Computed values

Crystal, Symmetry, System, Method, Volume [Å³/atom], expt.
TiPd₂Te₄Se₂, P3m1, -, PBE+D3(BJ), 23.0, -
L12 YTl₃, -, -, PET-OMat-S (machine-learned potential), 27.3, volume 25.71 Å³/atom (diffraction)
ZrTi2TaSi8, C222, -, PET-OMat-S (machine-learned potential), 15.0, -
B2 CuZr, -, "(111) biaxial strain, ε = +1.5%", DFT (PBEsol), 17.1, -
Sr₂Ag₅Zn₅, P6mm, "(0001) biaxial strain, ε = +1.5%", PET-OMat-S (machine-learned potential), 21.2, -
PtHg₄, Im3̄m, -, PET-OMat-S (machine-learned potential), 25.9, volume 23.83 Å³/atom (diffraction)
GaB₃N₂As₂, Amm2, -, PET-OMat-S (machine-learned potential), 11.8, -
In₂AlP₂As, P3m1, -, DFT (PBEsol), 24.5, -